Simulation summary

tetragonal ordered Mg0.5Cd0.5PtIn (#115)
functional: hybrid DFT (HSE06)
density of states within about 0.4 eV of the Fermi level: 0.372 states/eV per atom
highest zone-centre vibration of the computed cell: 234.1 cm⁻¹
energy of mixing from MgPtIn and CdPtIn in the F-43m structure: -2.522 meV/atom

orthorhombic vanadium(IV) selenide (VSe2) (#62), on the lattice of HfSe2
functional: DFT (r2SCAN)
density of states within about 0.4 eV of the Fermi level: 0.661 states/eV per atom
spin polarisation near the Fermi level: 23.88 %
largest spin moment on one atom: 2.082 μB

monoclinic Sr6Ag3Al2Sn (#5)
functional: optB88-vdW
density of states within about 0.4 eV of the Fermi level: 0.785 states/eV per atom

rhombohedral MnRu2Sn (#166), on the lattice of MnRu2Ga
functional: rev-vdW-DF2
density of states within about 0.4 eV of the Fermi level: 0.593 states/eV per atom
largest spin moment on one atom: 2.887 μB
measured: unstrained MnRu2Sn (Fm-3m): ordered moment 3.4 μB (for Mn, 15 K, neutron powder diffraction)

tetragonal TiRhCu2Al8 (#89)
functional: optB88-vdW
density of states within about 0.4 eV of the Fermi level: 0.498 states/eV per atom

HfZrTaNbGe2 (C2/c)
functional: DFT-PBEsol
density of states within about 0.4 eV of the Fermi level: 0.498 states/eV per atom
shear modulus (Hill average): 68.76 GPa
Young's modulus (Hill average): 180.6 GPa
highest zone-centre vibration of the computed cell: 280.6 cm⁻¹
energy of mixing from Zr2TaNbGe2 and Hf2TaNbGe2 in the Immm structure: 0.387 meV/atom
Poisson's ratio (Hill average): 0.314

ZrTiW4Mo6 (C2/m), on the lattice of ZrTiV4Mo6
functional: r2SCAN+SOC
density of states within about 0.4 eV of the Fermi level: 0.563 states/eV per atom

monoclinic Hf2ZrPtSe7Te (#6)
functional: SG4
density of states within about 0.4 eV of the Fermi level: 0.175 states/eV per atom

monoclinic Zr6Ga2FeN3 (#12)
functional: PBEsol+SOC
density of states within about 0.4 eV of the Fermi level: 0.506 states/eV per atom
largest spin moment on one atom: 2.406 μB
largest orbital moment on one atom, in size: 0.083 μB

hexagonal Mg2IrAl3 (#194)
functional: DFT-PBEsol
density of states within about 0.4 eV of the Fermi level: 0.398 states/eV per atom
shear modulus (Hill average): 53.39 GPa
Young's modulus (Hill average): 136.9 GPa
elastic constant C11: 157.9 GPa
elastic constant C12: 71.36 GPa
elastic constant C13: 67.58 GPa

triclinic Pt5Si (#2)
functional: DFT-PBEsol
density of states within about 0.4 eV of the Fermi level: 0.816 states/eV per atom
highest zone-centre vibration of the computed cell: 379.1 cm⁻¹

orthorhombic HfTaNbAl9 (#42)
functional: r2SCAN+SOC
density of states within about 0.4 eV of the Fermi level: 0.229 states/eV per atom

Co4Si3Ge5 (P-43m)
functional: optB88-vdW
density of states within about 0.4 eV of the Fermi level: 0.466 states/eV per atom

tetragonal ordered TaNi2Al1.5Ga1.5 (#139)
functional: DFT (LDA)
density of states within about 0.4 eV of the Fermi level: 0.420 states/eV per atom

monoclinic Sr2InSi (#5)
functional: DFT-PBEsol
density of states within about 0.4 eV of the Fermi level: 0.458 states/eV per atom

tetragonal Mg4Rh4PbSi3 (#107)
functional: r2SCAN+SOC
density of states within about 0.4 eV of the Fermi level: 0.399 states/eV per atom